DFT results

Within r²SCAN, Au2CuAlTe4 (space group Aem2) (at 0.5 GPa) is found to have a longest Cu bond length in the first coordination shell of 2.554 Å and a relative change in volume ΔV/V_0 of -0.838 %.
BiSr2SbO4BrCl (space group Pm, No. 6) (at 4 GPa) was studied in TPSS, where its calculated smallest direct gap equals 3.875 eV.
intermetallic Fe4Co2PdNi3 (space group Amm2, No. 38) was studied in PET-OMat-S (machine-learned potential), where its lowest ω_opt(Γ) (< 0 if imaginary) equals 108.0 cm^-1.
Within evGW@r²SCAN, rubidium hafnium oxide (Rb4HfO4) (space group I-42m, No. 121) is found to have a calculated bandgap energy of 4.76 eV.
stannic oxide (SnO2) (space group Fd-3m, No. 227) ([110], [001] shear strain component = +4.5%) was studied in GGA-PBEsol, where its ΔE vs. the undeformed cell equals 6.713 meV atom⁻¹ and its shear stress σ_s equals 3.195 GPa.
zirconium titanium platinum silicide (Zr2TiPt4Si4) (space group Immm, No. 71) was studied in r²SCAN, where its near-Fermi-level density of states (DOS, window half-width ≈ 0.4 eV) equals 0.335 states/eV per atom.
Within r²SCAN, intermetallic BaAu3Cu2 (space group P6/mmm, No. 191) is found to have a calculated bandgap energy of 0.00 eV.
GaInCo2Ir2Hf2 (space group P-4m2, No. 115) was studied in LDA, where its near-Fermi-level density of states (DOS, window half-width ≈ 0.2 eV) equals 0.611 states/eV per atom.
L21 AlCu2Ti was studied in GGA-PBEsol, where its near-Fermi-level density of states (DOS, window half-width ≈ 0.2 eV) equals 0.419 states/eV per atom and its avg. Fermi velocity v_F equals 5.010 10⁵ m/s.
Within GW (G0W0@r²SCAN), magnesium cadmium zinc sulfide (Mg2CdZnS4) (space group P3m1, No. 156) is found to have a calculated smallest direct gap of 3.329 eV.
Within r²SCAN, intermetallic CrNi3 (space group Pmmm, No. 47) (remark: doubtful) is found to have a G_H of 95.29 GPa, a Young's modulus (Voigt–Reuss–Hill average) of 241.9 GPa, a Poisson's ratio ν_H in the Hill approximation of 0.269, an isotropic aggregate V_P of 5.932 km s⁻¹, a polycrystalline transverse sound velocity of 3.334 km s⁻¹ and an elastic-constant Debye temperature T_D of 495.9 K.
Within GGA-PBEsol, CdNiC2O6 (space group R-3) is found to have a formation energy from the elements of -1.29 eV per atom.
Within MACE-MPA-0 (machine-learned potential), Al4In3P4As3 (space group R3m, No. 160) is found to have a lowest ω_opt(Γ) (< 0 if imaginary) of 31.18 cm^-1.
manganese rhodium germanide (Mn2Rh3Ge) (space group P63/mmc, No. 194) was studied in HSE12s (remark: not the ground state), where its near-Fermi-level density of states (DOS, window half-width ≈ 0.4 eV) equals 0.462 states/eV per atom, its DOS spin polarization near E_F equals 0.07 % and its highest spin moment of any atom equals 4.579 μ_B.
Within r²SCAN+D3(BJ), C5H5Br2N (space group Pca21, No. 29) (at 1.5 GPa) is found to have a volume of 12.0 Å³/atom. When C5H5Br2N (Pca21) at ambient pressure is measured, the volume is 13.59 Å³/atom (293 K, diffraction).
intermetallic NbVRh6 (space group P-6m2, No. 187) was studied in MACE-MPA-0 (machine-learned potential), where its G_H equals 108.9 GPa, its Young's modulus (Voigt–Reuss–Hill average) equals 286.0 GPa, its c11 equals 440.4 GPa, its c12 equals 170.8 GPa, its c13 equals 164.0 GPa and its c33 equals 416.3 GPa.
NbPt3Se6Te2 (space group P3m1) was studied in LDA (remark: doubtful: it includes the strain energy of another functional's geometry), where its formation energy from the elements equals -0.44 eV per atom.
Within HSE, intermetallic Cs2AuBi (space group Cmcm, No. 63) ((100) biaxial strain, ε = -3%) is found to have an electron effective mass of 0.22 m₀.
Within HSE, BaSrCaFeSe6 (space group P42/mmc) is found to have a calculated bandgap energy of 0.00 eV.
Within sX-LDA, francium sodium lithium selenide (Fr2NaLiSe2) (space group P-4m2, No. 115) (uniaxial strain ε = +3% along [100]) is found to have a calculated bandgap energy of 2.15 eV.
Si (space group C2/m) (+3.6% biaxial strain in the (010) plane) was studied in GFN1-xTB (tight binding), where its volume equals 24.2 Å³/atom. As measured, unstrained Si (Fd-3m) has a volume of 20.02 Å³/atom (298 K, diffraction).
Within PET-MAD-S 1.6+D3(BJ) (machine-learned potential), SiH3BrClF (space group Pnma, No. 62) is found to have a formation energy from the elements of -0.61 eV per atom.
intermetallic WZn6 (space group Fm-3m, No. 225) was studied in OFR2, where its calculated bandgap energy equals 0.00 eV.
Within r²SCAN, intermetallic ScRh4In3 (space group Pmmm, No. 47) (uniaxial strain ε = -3% along [010]) is found to have a near-Fermi-level density of states (DOS, window half-width ≈ 0.2 eV) of 0.261 states/eV per atom, a ΔE vs. the undeformed cell of 7.048 meV atom⁻¹ and an axial stress under uniaxial loading (tensile positive) of -4.259 GPa.
HfTaTi2O8 (space group C2/m) was studied in r²SCAN, where its shortest O nearest-neighbour distance equals 1.979 Å and its longest O bond length in the first coordination shell equals 2.070 Å.
Within GGA-PBEsol, Ca2Au4Zn3Ga (space group P-4m2) (-3% uniaxial strain along [110]) is found to have a volume of 19.4 Å³/atom.
C8H9IN2O3 (space group P-1, No. 2) was studied in rVV10, where its calculated bandgap energy equals 2.98 eV.
CH7F5N6O2S (space group P-1, No. 2) (at 1 GPa) was studied in LDA (remark: doubtful), where its directional harmonic mean hole mass ⟨1/m_h*⟩⁻¹ equals 9.044 m₀.
Within GGA-PBEsol, silver gallium aluminum selenide (AgGa4AlSe8) (space group P-42m, No. 111) (lattice fixed to that of AgIn4AlSe8) is found to have a K_0 of 20 GPa.
AuSbTe2 (space group Cmmm) was studied in WC (remark: doubtful), where its avg. Fermi velocity v_F equals 8.818 10⁵ m/s.
zinc mercury antimonide (ZnHgSb) (space group P63mc, No. 186) (lattice fixed to that of ZnAuSb) was studied in GGA-PBEsol, where its average nearest-neighbor distance equals 2.777 Å and its Hg-site bond length averaged over the 7 nearest neighbours equals 2.787 Å.
Al2Ga3N2Sb3 (space group I-4m2, No. 119) was studied in GGA-PBEsol, where its formation energy from the elements equals -0.03 eV per atom.